Calculated properties

## NiAs-type MoN (space group P63/mmc), -1.5% biaxial strain in the (11-20) plane
DFT (LDA) results
density of states within about 0.2 eV of the Fermi energy: 0.458 states/eV per atom
average electron speed at the Fermi level: 6.987 10⁵ m/s

## monoclinic HfSSe (space group No. 12), [010]–[001] shear strain: +1.5%
PET-OMAD-S+D3(BJ) (machine-learned potential) results
min. optical phonon freq. at Γ (imag. as negative): 61.10 cm^-1

## cubic CoPt (space group No. 221)
SCAN results
density of states within about 0.2 eV of the Fermi energy: 0.668 states/eV per atom
average electron speed at the Fermi level: 4.604 10⁵ m/s
spin polarisation in the vicinity of the Fermi level: -74.83 %
maximum atom-resolved spin moment: 2.194 μB
experimental value: CoPt (P4/mmm): ordered moment 1.7 μB (powder, for Co, neutron diffraction)

## A15 Nb₃Au, under uniaxial strain of -3% in the [111] direction, other dimensions fixed
DFT-r2SCAN results
calculated bandgap energy: 0.00 eV
experimental value: unstrained Nb3Au (Pm-3n): band gap 0 eV (a metal, no gap)

## triclinic Na₂Mn₃O₇ (space group No. 2)
PBE+U results
net spin moment: 0.75 μ_B/atom

## tetragonal TiCuAl (space group No. 107)
DFT-PBEsol results
Debye temperature from elastic constants: 485.5 K

## tetragonal AgCuMn₂Sb₂ (space group No. 115), -0.75% (001) biaxial strain
DFT-PBE results
net spin moment: 0.00 μ_B/atom

## orthorhombic TiMo₂ReS₈ (space group No. 25), -0.5% (010) biaxial strain
DFT (LDA) results
density of states within about 0.4 eV of the Fermi energy: 0.452 states/eV per atom

## α-trisilicon tetranitride (space group No. 159), [0001]–[11̄00] shear strain: +3.6%
DFT-PBEsol results
electron band mass: 0.68 m_e
experimental value: Si3N4 (amorphous): electron mass 0.5 m_e (film, approximate value)

## tetragonal Ba₃HfSn₂O₉ (space group No. 123)
MACE-MPA-0 (machine-learned potential) results
bulk elastic modulus: 141 GPa

## monoclinic Pt₃NiGe₂Si₂ (space group No. 6)
AM05 results
remark: doubtful: it includes the strain energy of another functional's geometry
formation energy: -0.58 eV per atom

## orthorhombic K₃Cr₂Co₂O₈ (space group No. 59)
PBE+U results
maximum atom-resolved spin moment: 2.850 μB

## CdI2-type platinum(IV) selenide, +3% (0001) biaxial strain
PBE+D3(BJ) results
remark: without LO-TO splitting
top zone-centre optical mode: 208 cm^-1

## B20 cobalt monogermanide (space group No. 198)
DFT (LDA) results
bulk elastic modulus: 194 GPa

## Zn3Ge3P4Cl4 (space group Imm2)
DFT-PBE results
remark: doubtful: the gap is so narrow that the bands may be inverted
electron band mass: 0.24 m_e

## trigonal Ge₂As₂Te₅ (space group No. 164), at a pressure of 0.5 GPa
DFT-PBE results
remark: doubtful: the gap is so narrow that the bands may be inverted
electron band mass: 0.08 m_e

## Hf2TiC2N (space group P-3m1)
DFT-PBEsol results
ρ0λ along c: 25.25 10⁻¹⁶ Ω m²

## rhombohedral Mg₆SnO₇ (space group No. 166)
WC results
remark: doubtful: it includes the strain energy of another functional's geometry
formation energy: -2.62 eV per atom

## monoclinic In₂GaAlO₆ (space group No. 8)
DFT (LDA) results
formation energy: -2.16 eV per atom

## rhombohedral Cd₄S₃Se (space group No. 160)
PBE+SOC results
calculated Eg^dir: 0.696 eV

## hexagonal WZrS₂Te₂ (space group No. 187), +0.5% (0001) biaxial strain
rVV10 results
cell length a: 3.614 Å
c-axis length: 13.08 Å
mass density: 6.672 g/cc
average nearest-neighbor distance: 2.694 Å
distance from sulfur to the closest atom in its first coordination shell: 2.615 Å
longest center-to-vertex distance in the S coordination polyhedron: 2.615 Å

## ζ′-Ag₂Ga, at a pressure of 3 GPa
DFT-PBEsol results
cell length a: 7.565 Å
c-axis length: 2.876 Å
mass density: 9.977 g/cc
average nearest-neighbor distance: 2.684 Å
distance from silver to the closest atom in its first coordination shell: 2.641 Å
longest center-to-vertex distance in the Ag coordination polyhedron: 2.929 Å

## LiMgPtSn (space group F-43m)
DFT-r2SCAN results
V/N: 16.8 Å³/atom
experimental value: volume 16.36 Å³/atom (diffraction)

## Hf2TiCN2 (space group I4mm), -0.5% biaxial strain in the (001) plane
DFT-PBEsol results
density of states within about 0.2 eV of the Fermi energy: 0.307 states/eV per atom
strain energy per atom: 1.179 meV per atom
average in-plane stress (tensile positive): -3.395 GPa